{"compound": "orthorhombic strontium difluoride", "method": "HSE06", "calculated direct band gap [eV]": 9.42}
{"compound": "Hf₄N₅", "space_group": "I4/m, tetragonal", "method": "r2SCAN", "density ρ [g/cm3]": 11.53, "decomposition energy (negative if stable) [meV atom⁻¹]": 32, "cohesive energy per atom [eV per atom]": 7.34, "density of states at the Fermi energy [per eV per atom]": 0.16}
{"compound": "AlIrZr", "space_group": "Pnma, orthorhombic", "method": "r2SCAN", "compression modulus [GPa]": 170}
{"compound": "NaLi2In4Rh5F30", "space_group": "P-3", "method": "HSE06", "calculated direct band gap [eV]": 3.12}
{"compound": "Ta₃MnO₆(0001) surface", "space_group": "P6₃22, hexagonal", "method": "r2SCAN", "γ_surf [J/m²]": 0.89}
{"compound": "CsRbPdGe2", "space_group": "Pmma", "system": "(102) surface", "method": "r²SCAN+rVV10", "γ_surf [J/m²]": 0.36}
{"compound": "ScAl7N8", "space_group": "Cm", "method": "HSE06", "calculated band gap [eV]": 5.38}
{"compound": "ordered Mg₀.₅Zn₀.₅O", "space_group": "I4₁/amd, tetragonal", "system": "start: r²SCAN", "method": "G₀W₀@r²SCAN", "offset of the smallest direct gap above the band gap in G0W0 starting from r2SCAN [eV]": 1.19}
{"compound": "Li₂Cr₂O₇ (lithium bichromate)", "space_group": "C2/c, monoclinic", "method": "r²SCAN+rVV10", "V/N [Å³ per atom]": 12.6}
{"compound": "BaThO3", "space_group": "Pnma", "method": "r2SCAN", "V/N [Å³ per atom]": 18.3, "expt.": "BaThO3 (Pm-3m): volume 17.98 Å³/atom (diffraction)"}
{"compound": "Na2Gd2HfSi3O12", "space_group": "Ibca", "method": "HSE06", "calculated band gap [eV]": 5.29}
{"compound": "SrPd4Al", "space_group": "P4/mmm", "method": "r2SCAN", "density ρ [g/cm3]": 8.73, "decomposition energy (negative if stable) [meV atom⁻¹]": 105, "cohesive energy per atom [eV per atom]": 4.27, "density of states at the Fermi energy [per eV per atom]": 0.36}